Calculated properties

## WPd2 (space group Immm), +3% biaxial strain in the (001) plane
GGA-PBEsol results
cell volume per atom: 15.2 Å3/atom

## Sn2MgAs2 (space group Cmc21, no. 36)
GGA-PBEsol results
cell volume per atom: 24.2 Å3/atom

## Cu2ZrSi2 (space group I4/mmm, no. 139)
HSE results
remark: doubtful: it includes the strain energy of another functional's geometry
enthalpy of formation: -0.50 eV per atom

## ordered Cs0.5Rb0.5AuIF2 (space group Cm, no. 8)
GGA-PBEsol results
G_VRH: 2.48 GPa
modulus of elasticity (Hill average): 6.63 GPa
Voigt-Reuss-Hill Poisson ratio ν_VRH: 0.336
polycrystalline longitudinal sound velocity: 1.382 km/s
S-wave velocity of the polycrystalline material: 0.687 km/s
Debye temperature from elastic constants: 74.06 K

## pyrite-type ruthenium ditelluride
LDA results
bulk modulus K: 139 GPa

## TaVIr6Al4 (space group I4/mmm)
rMS-RPBEl results
cell volume per atom: 13.9 Å3/atom

## AlYSi2 (space group P-3m1, no. 164)
GGA-PBEsol results
electron-phonon resistivity at 300 K: 24.1 μΩ-cm

## InAl4P2Sb3 (space group R3m), at 4 GPa
mBEEF results
cell volume per atom: 25.2 Å3/atom

## K4CaSnSe2Te2 (space group Pm)
r2SCAN+rVV10+SOC results
cell volume per atom: 40.0 Å3/atom

## In2RhIr (space group P4/mmm, no. 123)
RPA@r2SCAN results
energy of mixing ΔE_mix (reference states: RhIn and IrIn, both in space group Pm-3m): 5.646 meV atom⁻¹

## AlAg (space group Pmma, no. 51)
r²SCAN results
Debye temperature from elastic constants: 323.6 K

## NbPSe (space group Immm, no. 71)
GGA-PBEsol results
lattice constant a: 3.429 angstrom
length of lattice vector b: 4.806 angstrom
length of lattice vector c: 12.40 angstrom
density ρ: 6.596 g/cm^3
average nearest-neighbor distance: 2.507 angstrom
lab value: a = 3.462, b = 4.821, c = 12.33 Å (diffraction, on the paper's own axes)

## bismuth telluride (space group R-3c, no. 167)
GGA-PBEsol results
stiffness matrix element C33: 48.13 GPa
stiffness matrix element C44: 9.59 GPa
Voigt-Reuss-Hill Poisson ratio ν_VRH: 0.412
polycrystalline longitudinal sound velocity: 2.683 km/s
S-wave velocity of the polycrystalline material: 1.038 km/s
Debye temperature from elastic constants: 105.0 K
lab value: Bi2Te3 (R-3m): longitudinal speed of sound = 2600 m/s (bulk reference value), transverse speed of sound = 1.55 km/s (polycrystal, 300 K, resonant ultrasound), Debye temperature = 165 K (from elastic constants, ultrasound)

## ordered Cd0.2Hg0.8Se0.6Te0.4 (space group Imm2, no. 44)
B3PW91 results
calculated Eg^dir: 0.308 eV

## Pd3Na2Se4 (space group Fmmm, no. 69)
GGA-PBEsol results
enthalpy of formation: -0.57 eV per atom

## RhRb3H6 (space group Fm-3m, no. 225), -1.6% uniaxial strain parallel to [110]
GGA-PBEsol results
remark: without LO-TO splitting
top zone-centre optical mode: 1945 1/cm

## SnAlKO4 (space group I-4, no. 82)
PBEsol+D3(BJ) results
electron effective mass m*: 0.49 m₀

## Zr2CdC (space group P63/mmc)
HSE results
electronic DOS in a window of about ±0.2 eV centered on the Fermi energy: 0.447 states/eV per atom

## ordered AlSb0.75As0.25 (space group R-3m, no. 166), pressurized to 4.5 GPa
HSE results
cell volume per atom: 20.7 Å3/atom

## InPtMg (space group I4mm, no. 107)
r²SCAN results
electronic DOS in a window of about ±0.2 eV centered on the Fermi energy: 0.276 states/eV per atom
average Fermi velocity: 9.285 10⁵ m/s
polarization-averaged intraband plasma energy: 6.121 eV
in-plane Drude plasma frequency: 6.402 eV
Drude ħω_p (c-axis component): 5.516 eV
product of resistivity and electron mean free path, averaged over directions: 12.96 10⁻¹⁶ Ω m²

## strontium orthosilicate (space group P21/m, no. 11)
r²SCAN results
mean distance d_avg of the 4 nearest atoms from the Si site: 1.637 angstrom

## ordered Si0.3Ge0.7 (space group R3m, no. 160), under biaxial strain of -1% in the (0001) plane
PET-OMat-S (machine-learned potential) results
E_strain: 2.372 meV atom⁻¹
mean in-plane stress (negative in compression): -1.693 GPa

## wurtzite GaP (space group P63mc), -2.25% biaxial strain in the (11-20) plane, other dimensions held
HSE results
calculated energy gap: 1.86 eV
lab value: GaP (P63mc): band gap = 2.19 eV (nanostructure, film, 10 K, photoluminescence excitation)

## In4YN5 (space group I-4m2, no. 119)
optB86b-vdW results
remark: doubtful: it includes the strain energy of another functional's geometry
enthalpy of formation: -0.33 eV per atom